Calculated properties

Ca12Al14O33 (I-4) / rVV10 / lattice parameter a: 12.098 angstrom / cell parameter along the c axis: 11.997 angstrom
double perovskite Ba2MgWO6 / vdW-DF-cx / lattice parameter a: 8.089 angstrom; vs expt.: a = 8.134 Å (295 K, X-ray diffraction)